First-principles data

formula & space group & case & functional & remark & result & measured \\
\hline
rock-salt MgSe & Fm-3m & - & DFT-PBE & - & formation energy -1.24 eV per atom & formation enthalpy = -272 kJ/mol, or -1.41 eV/atom (NaCl type (B1), 298 K) \\
CoPtPdNi & Pmmm, No. 47 & - & DFT-PBE & doubtful: it includes the strain energy of another functional's geometry & formation energy 0.01 eV per atom & - \\
Fe$_{2}$CoNiB$_{4}$ & Pm, No. 6 & 1 + 1 superlattice & DFT-PBEsol & - & magnetic moment 0.17 μB per atom & - \\
Cu2ScGaO4 & P-3m1 & 1 + 1 superlattice & DFT-PBEsol & doubtful & hole mass (harmonic mean over directions) 1.044 m_e & - \\
Ga$_{3}$AsSb$_{2}$ & P3m1, No. 156 & - & revPBE+D3(BJ) & doubtful & density of states within about 0.4 eV of the Fermi level 0.049 states/eV per atom & - \\
VCrMo2N4 & P-3m1 & 1/1 superlattice & DFT-PBE & doubtful & density of states within about 0.4 eV of the Fermi level 0.588 states/eV per atom & - \\
MoTe2 & - & sheet, two layers, turned 180°, Te over Mo & rev-vdW-DF2 & - & ionization energy 5.03 eV & - \\
Zr$_{2}$CN & P-3m1, No. 164 & 1 + 1 superlattice & DFT-PBEsol & - & density of states within about 0.4 eV of the Fermi level 0.339 states/eV per atom & - \\
Fe$_{2}$CoRhN & P4/mmm, No. 123 & 1 + 1 superlattice & DFT-r2SCAN & - & magnetic moment 1.66 μB per atom & - \\
Al$_{2}$PAs & P-4m2, No. 115 & - & GW (G₀W₀@PBE) & - & calculated band gap 1.94 eV & - \\
MoSSe & - & two-dimensional crystal & DFT-r2SCAN & doubtful & electron affinity 3.70 eV & - \\
Ta$_{2}$AsP & Cm, No. 8 & - & SevenNet-0 (machine-learned potential) & - & volume 16.9 Å³ per atom & - \\
TiSiGe2 & P-4m2 & - & DFT-PBE & - & calculated band gap 0.00 eV & - \\
LaBiTe$_{2}$F$_{2}$ & P3m1, No. 156 & 1 + 1 superlattice & PET-MAD-S 1.6 (machine-learned potential) & - & highest zone-centre vibration of the computed cell 218.7 cm⁻¹ & - \\
marcasite-type OsP$_{2}$ & - & - & DFT (LDA) & - & volume 14.3 Å³ per atom & volume = 14.45 Å³/atom (120 K, diffraction) \\
MgCdZn2O4 & Pm & 1 + 1 superlattice & DFT-PBE & - & calculated band gap 0.74 eV & - \\
Sc$_{2}$TaNbO$_{8}$ & Pmmm, No. 47 & 1 + 1 superlattice & SevenNet-0 (machine-learned potential) & - & shear modulus (Hill average) 78.06 GPa; Young's modulus (Hill average) 204.3 GPa & - \\
CrPCl & - & two-dimensional crystal, two layers, turned 180°, P over Cl & r2SCAN+rVV10 & - & largest spin moment on one atom 2.719 μB & - \\
TaSe$_{2}$ & - & two-dimensional crystal, two layers, parallel, Se over a hollow & PBE+D3(BJ) & - & work function 5.39 eV & - \\
Cs$_{2}$IBr & Pmmm, No. 47 & 3 + 3 superlattice & DFT-PBEsol & - & volume 42.3 Å³ per atom & - \\
PbSi$_{2}$Ge$_{3}$ & Imm2, No. 44 & - & PET-MAD-S 1.6 (machine-learned potential) & - & formation energy 0.12 eV per atom & - \\
WS$_{2}$ & - & two-dimensional crystal, two layers, turned 180°, S over S & optB88-vdW & - & ionization energy 5.66 eV & - \\
CrB-type NiB & - & - & rSCAN & doubtful: it includes the strain energy of another functional's geometry & formation energy -0.24 eV per atom & formation enthalpy = -0.2384 eV/atom (quoted from thermochemical reference data) \\
CoIrNi$_{2}$Cu$_{4}$ & Pc, No. 7 & 2 + 2 superlattice & DFT-PBE & - & density of states within about 0.4 eV of the Fermi level 0.938 states/eV per atom; spin polarisation near the Fermi level -41.55 %; largest spin moment on one atom 1.527 μB & - \\